[DFT-PBEsol] LaNiBN [P4/nmm, #129]: E_form = -1.02 eV atom⁻¹
[DFT-PBE] MgZnSSe [R3m]: E_form = -1.00 eV atom⁻¹
[DFT-PBE] TiIrCoAl [P4mm, #99]: E_form = -0.73 eV atom⁻¹
[DFT-PBEsol] Sr3CaO4 [Pm-3m]: E_form = -2.86 eV atom⁻¹
[DFT-PBE] Sc2TiB6 [R-3m, #166]: E_form = -0.90 eV atom⁻¹
[PET-OMAD-S (machine-learned potential)] SrB6 (strontium hexaboride) [Pm-3m, #221]: E_form = -0.45 eV atom⁻¹; vs experimental value: formation enthalpy -50.4 kcal/mol (298 K)
[PBEsol+D3] InB3P4 [P-4m2, #115] (remark: doubtful: it includes the strain energy of another functional's geometry): E_form = -0.16 eV atom⁻¹
[DFT-PBEsol] TiTaAg2 [P-6m2, #187]: E_form = 0.21 eV atom⁻¹
[WC] LaZn [Pm-3m, #221]: E_form = -0.21 eV atom⁻¹; vs experimental value: formation enthalpy -60 kJ/mol (give or take 0.053, at 298 K, by solution calorimetry in tin)
[WC] Hf2NbN3 [P-3m1, #164] (remark: doubtful: it includes the strain energy of another functional's geometry): E_form = -1.65 eV atom⁻¹
[DFT-PBEsol] NiCu2Al [F-43m]: E_form = -0.28 eV atom⁻¹
[DFT-PBEsol] SrAl2Si2 [P-3m1, #164]: E_form = -0.31 eV atom⁻¹
[SCAN] HgTe (mercury telluride) [F-43m, #216]: E_form = -0.19 eV atom⁻¹; vs experimental value: formation enthalpy -33.9 kJ/mol (298 K)
[DFT-r2SCAN] CaPb3 [Pm-3m] (remark: doubtful: it includes the strain energy of another functional's geometry): E_form = -0.40 eV atom⁻¹
[DFT-PBEsol] TiMoGe4 [P4/mmm, #123]: E_form = -0.32 eV atom⁻¹
[DFT-r2SCAN] HfSiS4 [I41/amd, #141]: E_form = -1.17 eV atom⁻¹